When MgAl₂GeN₄ [#121] is calculated with DD-RSH-CAM with spin-orbit coupling, the computed band gap is 5.45 eV.
We ran r2SCAN on the terbium beryllium aluminum boride Tb₂BeAl₂B₇ [#38] (remark: 4f levels left out) and found that its computed band gap is 0.00 eV.
When the magnesium molybdenum oxide Mg₂Mo₃O₈ [#160] is calculated with DD-r2SCANH with spin-orbit coupling, the computed band gap is 2.99 eV.
We ran HSE06 on Y₂HfGeTe₆ [#12] and found that its computed band gap is 1.22 eV.
When Y₄Bi₃O₆F₉ [#7] is calculated with r2SCAN, the computed band gap is 3.84 eV.
When the barium rhenium oxide BaRe₂O₈ [#82] is calculated with G0W0 with spin-orbit coupling, the computed band gap is 6.98 eV.
When AcBr₂F [#160] is calculated with HSE06, the computed band gap is 5.40 eV.
We ran r2SCAN+rVV10 on the sodium aluminum telluride NaAlTe₂ [#122] and found that its computed band gap is 2.82 eV.
We ran HSE06 on InGaSiSe₂ [#156] and found that its computed band gap is 1.36 eV.
We ran HSE06 on Sr₄Ag₂HgCd₃V₆O₂₄ [#1] and found that its computed band gap is 3.53 eV.
When Y₂TcRuBeB₃ [#7] is calculated with r2SCAN, the computed band gap is 0.00 eV.
When the samarium yttrium tantalum oxide SmY₂Ta₃O₁₂ [#15] is calculated with r2SCAN (remark: 4f levels left out), the computed band gap is 4.65 eV.
We ran HSE06 on the sodium dysprosium niobium oxide NaDy₂NbO₆ [#14] (remark: 4f levels left out) and found that its computed band gap is 5.29 eV.
Measurements on ZnTiO3 (R-3) find a band gap of 3.1 eV. We ran HSE06 on LN-type ZnTiO₃ and found that its computed band gap is 4.65 eV.
When CH₂ClF [#4] is calculated with HSE06, the computed band gap is 7.70 eV.
When ordered CdTe₀.₅S₀.₅ [#115] is calculated with G0W0 with spin-orbit coupling, the computed band gap is 1.31 eV.
In the lab, PbWO4 (I41/a) shows an optical gap of 4.3 eV (exciton peak from polarized reflectivity). When scheelite-type PbWO₄ [#88] is calculated with HSE06, the computed band gap is 4.43 eV.
In the lab, ZnGeN2 (Pna21) shows a band gap of 3.3 eV (approximate value). We ran G0W0 with spin-orbit coupling on ZnGeN₂ [#122] and found that its computed band gap is 3.15 eV.
When the indium aluminum antimonide InAl₂Sb₃ [#38] is calculated with r2SCAN+rVV10, the computed band gap is 1.06 eV.
When LaNdRhIrO6 [Cm] is calculated with r2SCAN (remark: 4f levels left out), the computed band gap is 0.51 eV.
When Cs₄Mg₇Ge₆Sb₁₀ [#161] is calculated with HSE06, the computed band gap is 0.78 eV.
When CdZnS2 [I-42d] is calculated with HSE06+D3, the computed band gap is 2.70 eV.
We ran HSE06 on SrScHf4Pt4Cu2Sn5Sb [P3m1] (remark: without spin-orbit coupling) and found that its computed band gap is 0.07 eV.
When Al₂Ge₂O₇ [#15] is calculated with HSE06, the computed band gap is 5.61 eV.
When BaSrZr₂SeS₅ [#26] is calculated with HSE06, the computed band gap is 1.81 eV.
We ran HSE06 on the lanthanum aluminum oxide La₃AlO₆ [#36] and found that its computed band gap is 5.80 eV.
We ran DD-r2SCANH with spin-orbit coupling on PbTi₂SnW₂O₁₂ [#7] and found that its computed band gap is 2.85 eV.
We ran r2SCAN+rVV10 on NaYCd2Te2Se2 [P-3m1] and found that its computed band gap is 1.68 eV.
When Li2ScTiB6 [P2/m] is calculated with r2SCAN, the computed band gap is 0.00 eV.
When the platinum tin sulfide PtSnS₃ [#148] is calculated with HSE06, the computed band gap is 0.47 eV.
We ran r2SCAN on the nickel tantalum oxide Ni₄Ta₂O₉ [#165] and found that its computed band gap is 2.56 eV.
In the lab, Hg2GeSe4 (I-4) shows a band gap of 1.17 eV (low-temperature tetragonal). We ran an optimally tuned hybrid with spin-orbit coupling on Hg2GeSe4 [I-4] and found that its computed band gap is 1.20 eV.